## SnZr$_{2}$SrBa$_{2}$O$_{9}$ (P3m1), (0001) in-plane biaxial strain of -1%
GLLB-SC results
computed lowest direct bandgap: 7.184 eV

## HfCe$_{3}$O$_{8}$ (P4/mmm)
DFT (PBE) results
average volume per atom: 13 A^3/atom

## Cu$_{3}$Fe$_{3}$Sb$_{2}$ (P-4m2)
DFT (PBE) results
mean density of states in a window of roughly ±0.2 eV centred on E$_{F}$: 0.756 states/eV per atom
spin polarization ratio near the Fermi energy: -50.73 %
largest atomic spin magnetic moment: 2.469 μB

## Al (Fm-3m)
revPBE results
bulk modulus: 77 GPa
experiment: bulk modulus 75 GPa (adiabatic)

## AlGaPbTe$_{4}$ (I222)
DFT-LDA results
remark: doubtful
CBM effective mass: 0.25 mₑ

## TaMoS$_{3}$Se (P3m1)
PBE+D3(BJ) results
formation enthalpy: -1.0 eV per atom

## GeSnSTe (P4/mmm), at 1 GPa
DFT-LDA results
computed electronic band gap: 0.0 eV

## WZr$_{4}$C$_{5}$ (R-3m)
r2SCAN meta-GGA results
mean density of states in a window of roughly ±0.2 eV centred on E$_{F}$: 0.211 states/eV per atom

## manganese monotelluride (Cmc2$_{1}$), uniaxial [010] strain of +1.5%
r2SCAN meta-GGA results
hole effective mass (harmonic mean over directions): 0.935 mₑ
largest atomic spin magnetic moment: 4.274 μB
experiment: MnTe (hexagonal, P63/mmc): hole mass 0.47 m_e (5e+19 carriers per cm³, 77 to 240 K, p-type, from thermopower); unstrained MnTe (NiAs type, P63/mmc): ordered moment 5 μB (for Mn)

## galena (PbS) (Fm-3m)
PET-OMat-S (machine-learned potential) results
remark: without LO-TO splitting
top zone-centre optical mode: 42 cm^-1
experiment: highest zone-centre phonon 65.04 cm⁻¹ (300 K, zone-centre TO phonon)

## FeTi$_{2}$SeS$_{2}$ (C2)
DFT (PBE) results
magnetization M: 0.0 μ_B/atom

## Hf$_{2}$SSe$_{3}$ (P-3m1), P-3m1 configuration, 25% heteroatomic pairs
PBE+D3(BJ) results
remark: doubtful: the gap is so narrow that the bands may be inverted
CBM effective mass: 0.44 mₑ

## SiGe (I-4m2)
DFT-LDA results
average volume per atom: 16 A^3/atom

## SnTiSr$_{2}$O$_{6}$ (P4/mmm)
DFT (PBE) results
second-order elastic constant C$_{33}$: 295.2 GPa
second-order elastic constant C$_{44}$: 91.30 GPa
isotropic Poisson ratio (VRH): 0.244
isotropic aggregate V$_{P}$: 7.132 km/s
transverse sound velocity v$_{t}$ of the polycrystalline aggregate: 4.151 km/s
elastic Debye temperature θ$_{D}$: 581.9 K

## ZnCuO$_{2}$ (P3m1)
SevenNet-0 (machine-learned potential) results
arithmetic mean of the Voigt and Reuss shear moduli: 22.68 GPa
E$_{VRH}$: 64.10 GPa
second-order elastic constant C$_{11}$: 160.8 GPa
second-order elastic constant C$_{12}$: 123.4 GPa
second-order elastic constant C$_{13}$: 96.68 GPa
second-order elastic constant C$_{33}$: 157.9 GPa

## In3GaS4 (P3m1)
PBE+D3(BJ) results
lowest zone-centre optic mode frequency (negative when imaginary): 23.28 cm^-1

## ε-Ti2N (P42/mnm), +3% uniaxial strain along [100], other dimensions held
MACE-MPA-0 (machine-learned potential) results
elastic strain energy: 9.606 meV/atom
uniaxial stress σ (positive in tension): 8.017 GPa

## Fe$_{3}$WLi$_{2}$O$_{8}$ (Cc)
PBE+U results
magnetization M: 0.3 μ_B/atom

## strontium titanium trioxide (P4mm)
GW (G₀W₀@PBE) results
computed electronic band gap: 3.4 eV
experiment: SrTiO3 (cubic perovskite, Pm-3m): band gap 3.3 eV (indirect, approximate)

## La5YO9 (P3m1)
AM05 results
average volume per atom: 16 A^3/atom

## HfTiSnSiO8 (I-4m2), at 8 GPa
DFT (PBEsol) results
relative volume variation: -3.435 %

## SnSb2Te4, sheet
revPBE+D3 results
CBM depth below vacuum: 3.9 eV

## Ge$_{2}$SiN$_{4}$ (P2$_{1}$/m), (001) in-plane biaxial strain of +2%
MACE-MPA-0 (machine-learned potential) results
average volume per atom: 12 A^3/atom

## ScCuAsCl (R3m)
PBE+D3(BJ) results
crystal density: 4.106 g/cc
mean nearest-neighbour (NN) spacing: 2.457 Å
unit-cell edge length a: 3.838 Å
cell parameter along the c axis: 20.82 Å
Sc-site bond length averaged over the 4 nearest neighbours: 2.577 Å